InSnSb (P63mc), -1.2% uniaxial strain along [0001] by LDA -> atomic volume 28.1 Å^3/atom
BeZnSeTe (R3m), uniaxially strained by +1.5% along [1-100] by HSE06 -> calculated Eg 2.33 eV
Zr2Pt3In2 (R-3m) by HSE06 -> E_form -0.89 eV atom⁻¹
LaSeO3H (P21/m) by r2SCAN+D4 -> static dielectric constant 9.6
fluorite calcium fluoride by PET-OMAD-S (machine-learned potential) -> incompressibility 83 GPa [observed: bulk modulus = 82 GPa]
ScZnGaGe (Pmmm) by LDA -> E_form -0.50 eV atom⁻¹
Si5C (I-4m2), +0.75% biaxial strain in the (001) plane by OFR2 -> atomic volume 16.6 Å^3/atom
MgCd4Se5 (I-4m2) by LDA -> E_form -0.66 eV atom⁻¹
TaFeIrAl (F-43m) by PET-OMat-S (machine-learned potential) -> E_form -0.59 eV atom⁻¹
HfAu2In (P4/mmm) by SevenNet-l3i5 (machine-learned potential) (remark: doubtful: it relaxed to a cell whose proportions differ from the given one's by over 8%) -> atomic volume 19.9 Å^3/atom [observed: HfAu2In (Fm-3m): volume = 17.28 Å³/atom (diffraction)]
Ba4AlGa3O10 (Fmm2) by HSE06 -> calculated Eg 2.47 eV
Mg3Zn2Se2Te3 (R3m), (10-10) biaxial strain, ε = +2% by BLYP -> E(ε) − E(0) 5.150 meV per atom, average in-plane stress (σxx + σyy)/2 (tensile > 0) 1.267 GPa